DFT results

hafnium silicide (HfSi) in Pnma, stoichiometric crystal / r²SCAN + transition-state theory with r²SCAN vibrations (remark: this method missed its lab check on diffusion in compounds; a lower path may exist) / Arrhenius activation energy of the a-axis mass-transport diffusion coefficient of complete formula units (not a tracer coefficient) at 300 °C 6.08 eV / lg(D$_{∥a}$/(cm²/s)) for net, non-tracer transport of complete formula units, T = 100 °C -81.6 / lg(D$_{∥a}$/(cm²/s)) for net, non-tracer transport of complete formula units, T = 300 °C -53.0 / lg(D$_{∥a}$/(cm²/s)) for net, non-tracer transport of complete formula units, T = 400 °C -45.0 / a-axis Arrhenius prefactor of the formula-unit diffusivity for net mass transport, non-tracer 3 cm²/s / activation volume ΔV* of the net-transport diffusion coefficient of complete formula units along a (not a tracer coefficient) 1.61 atomic volumes
MgAl2O4 spinel in Fd-3m, Na on Mg's site / r²SCAN with HSE06 band edges (remark: a further charge may be stable; this method missed its lab check) / highest stable charge state 0.00 e / minimum stable charge state -1 e
Pca21 Y:ZrO$_2$ (6.25% Y on the cation sublattice, 1.56% compensating V_O on the O sublattice, dopants filling adjacent (001) cation planes in sequence), stress-free, Zr30Y2O63 cell, single domain, axis 1 the long one and 3 along the polarization as counted from fluorite / DFT (LDA) (remark: not checked against measurements) / C$_{11}$ 366 GPa / C$_{22}$ 410 GPa / C$_{33}$ 406 GPa / C$_{23}$ 147 GPa / C$_{13}$ 128 GPa / C$_{12}$ 163 GPa
non-crystalline In–Ga–Zn oxide with [In]:[Ga]:[Zn] = 1:1:4, O atom (neighbours Ga at 1.85 Å (which has 3 O), Ga at 1.86 Å (4 O), Zn at 2.01 Å (4 O); 3.22 Å from the defect) at an O vacancy holding one H (charge 0; as H on metal; the missing O was bonded to 1 Ga and 2 Zn; nearest metals Ga at 1.8 Å, Zn at 1.9 Å, Zn at 2.1 Å, Zn at 3.2 Å and Zn at 3.2 Å) / LAK on r²SCAN geometries (remark: not checked against measurements; a learned potential made the glass; this form is never the stable one in HSE06) / ¹⁷O a$_{iso}$ -48.1 MHz / ¹⁷O HFC tensor principal value of least magnitude -33.9 MHz / intermediate-magnitude ¹⁷O A-tensor principal component -34.4 MHz / largest-magnitude ¹⁷O A-tensor principal component -76.2 MHz
4H-SiC, C-Si pair (C$_{\mathrm{Si}}$–Si$_{\mathrm{C}}$), 4H polytype, charge 0, Cs symmetry, local vibrational mode: the highest of 4 / DFT (r2SCAN) (remark: may lie within the host's longitudinal optical band) / harmonic vibrational frequency shift on substituting ³⁰Si for the defect's ²⁸Si -2.6 cm⁻¹
SiH3(NMe2) adsorbed on Si(100)-(2×1), with one F on each dimer atom, coverage 0.85 per nm², reacted: split into SiC2H8NF (with F from the surface, unbound) and H (on Si), 1 Si-H bond opened / RPBE-D3//r²SCAN+rVV10 (remark: not checked against measurements; other products may be lower) / reactive adsorption energy from the gas (negative if exothermic) -1.01 eV
bare W(110), Hf atom (bonded to 4 I, and to 4 W of the surface) of intact adsorbed HfI4, coverage 0.88 per nm² / PBEsol ΔSCF on r²SCAN+rVV10 geometries (remark: not checked against measurements; partly dissociated, with a bond stretched by over 18%; less sure for a transition metal in a compound) / E$_B$(Hf 4f7/2) + Φ(adsorbate-free surface) − E$_B$(Hf 4f7/2 of Hf bonded to 4 I in gas-phase HfI$_4$) -3.11 eV
the reaction CH2CHCHCH2* → CH2CHCHCH* + H* on Si-terminated tetragonal MoSi2(112) / optB88-vdW//rev-vdW-DF2 (remark: not checked against measurements) / Δ$_r$E for separately adsorbed species 0.27 eV
surface reaction NH$_2$N(ads) → NH$_2$(ads) + N(ads) on TiN(100) with mixed N/Ti termination / r²SCAN+rVV10//rev-vdW-DF2 (remark: the same calculation in rev-vdW-DF2 missed its lab check) / forward barrier E$_a$,fwd, referenced to the adsorbed reactant 1.24 eV
cementite-type Pd$_3$P / rev-vdW-DF2 / atomic volume 14.7 Å3/atom [experimental value: volume 14.35 Å³/atom (diffraction)]
In-Sb bond breaking by H2O in the water-solvated In(OH)$_2$(H$_2$O)-SbH$_2$ cluster model of InSb, 3 further explicit waters, in pure water, hydrolysis / ωB97M-V/C-PCM//B3LYP-D4 (remark: this method missed its lab check; the change with temperature is unreliable; the metal has fewer neighbors than in many solids, so may react far more easily than its film; the metal may hold too few waters; ωB97M-V's barriers on metals are below measured ones) / log10 of the reaction rate per bond in 1/s from the Eyring equation for pure water at 80 °C -9.2 / log10 of the reaction rate per bond in 1/s from the Eyring equation for pure water at 160 °C -6.4
Ru(EtCp)2 adsorbed on Al-terminated RuAl(100) precovered with 1.2 (EtCp) per nm², 1.61 nm² cell / optB88-vdW//rev-vdW-DF2 (remark: the same calculation in rev-vdW-DF2 missed its lab check on clean surfaces; the search may have missed a lower arrangement of the layer) / adsorption energy E$_{ads}$ (negative = bound) -1.15 eV / ΔE$_{ads}$ relative to the clean surface (positive = weaker adsorption) -0.27 eV
gas-phase DEA channel Zn(allyl) + e⁻ → allyl⁻ + Zn / B2GP-PLYP-D3(BJ)//ωB97X-D3(BJ) (remark: not checked against measurements) / thermodynamic threshold energy at 0 K -0.37 eV
gas-phase dissociative electron attachment e⁻ + InH(NMe2)2 → In(NMe2)2 + H⁻ / r²SCAN-D4//ωB97X-D3(BJ) (remark: not checked against measurements) / thermodynamic threshold energy at 0 K 2.03 eV
cubic Sc$_2$O$_3$ in Ia$\bar{3}$, N–vacancy pair moving on the O sublattice, path: the lowest for long-range travel, charge +1 / hybrid DFT (HSE06) (remark: not checked against measurements) / migration barrier 1.51 eV
Al,Ge-codoped polar orthorhombic (Pca2_1) ZrO$_2$ with Al on 12.5% and Ge on 6.25% of the cation sites and compensating vacancies on 3.12% of the O sites, stress-free, one quasi-random Zr26Al4Ge2O62 cell, single domain, axis 1 the long one and 3 along the polarization as counted from fluorite / r²SCAN+rVV10 (remark: not checked against measurements; the polar phase is strongly distorted) / C$_{11}$ 252 GPa / C$_{22}$ 340 GPa / C$_{33}$ 314 GPa / C$_{23}$ 123 GPa / C$_{13}$ 73 GPa / C$_{12}$ 106 GPa
amorphous HfO$_2$ surface bearing 6.7 OH groups per nm², reaction [C5H7O2]* + Hf(NEtMe)4 → NEtMe* + [C5H7O2]Hf(NEtMe)3* (Hf(NEtMe)4 = tetrakis(ethylmethylamido)hafnium) at a full inhibitor layer of acetylacetone (enol) (bound by Hacac + OH* → C5H7O2* + H2O; 3.3 per nm²), 1.19 nm² cell / ωB97M-V//r²SCAN+rVV10 (remark: not checked against measurements; a product has no bond to the surface, and might desorb; one patch of a glass that a learned potential made) / reaction energy from the separated reactants to the adsorbed products -0.63 eV
Pt(111) bearing 3.7 terrace Cl per nm², etch step *PtCl3 + *Cl → PtCl4(g) (the Pt is an adatom, and takes Cl from the terrace), 1.07 nm² cell / rev-vdW-DF2//r²SCAN+rVV10 (remark: not checked against measurements; its electronic state is in doubt; the open-shell product is less sure) / energy of reaction with the products at infinite separation 4.08 eV / product desorption energy 4.02 eV / desorption energy of the gas-phase product from its most stable adsorbed configuration found 4.19 eV
lanthanum-doped wurtzite Al$_{0.83}$Sc$_{0.17}$N (2.08% of cation sites), stress-free, one quasi-random Al39Sc8LaN48 cell, lowest unconstrained path found for polarization reversal in 48 formula units / DFT (r2SCAN) (remark: not checked against measurements) / energy barrier to polarisation reversal, ΔE$_b$ 69.2 meV per formula unit
thermal ALD of Al3Sc on Al/Sc-terminated Al3Sc(111) from Sc(Me-amd)Cp2, then Al(CH3)3, doses: 10 Pa for 2 s then 100 Pa for 10 s, with 5 s purges, Me-amd: N,N'-dimethylacetamidinate / a mean-field microkinetic model on r²SCAN+rVV10//rev-vdW-DF2 (worse than guessing on published processes) (remark: this model missed its lab check; the model has no sink for the precursor's carbon, so any that stays limits growth; the cycles deposit an excess of the co-reactant's metal, with solid C favoured; the co-reactant alone keeps depositing its own metal) / net Al deposition per ALD cycle at 400 °C 3.5 atoms/nm² / net Sc deposition per ALD cycle at 400 °C 0.00 atoms/nm²
P at the (10-12)[1-210] symmetric tilt grain boundary in hcp Ru, substituting on the most open Ru site, one solute atom per 0.69 nm² / DFT (r2SCAN) (remark: this method missed its lab check) / impurity segregation energy with respect to the substitutional position in bulk Ru (negative = attractive) 0.11 eV
gaseous Zr(NH2), name: amidozirconium / r²SCAN-D4//ωB97X-D3(BJ) (remark: not checked against measurements; an electronic state is unsure; not a one-electron transition, so may not be a spectrum's first strong band) / anion VDE 0.61 eV
ZB InP, vacancy on P's site, charge +3, no free-carrier scattering, 1e20 defects/cm³, 300 K, relaxation-time approximation / r²SCAN + T-matrix and Boltzmann transport (remark: this method missed its lab check on dopants that give free carriers; the defect's scattering is probably a little low; a lower structure may have been missed; this charge state may not be the stable one) / phonon frequency at 50% cumulative lattice thermal conductivity 0.79 THz / mean free path below which phonons carry 50% of the heat 480 nm
acac adsorbed on Si-terminated MnP-type RhSi(011) (axes b < a < c), acac: acetylacetonate / rev-vdW-DF2 (remark: this method missed its lab check) / formation energy referenced to gas-phase CH$_4$, H$_2$O and H$_2$ 3.65 eV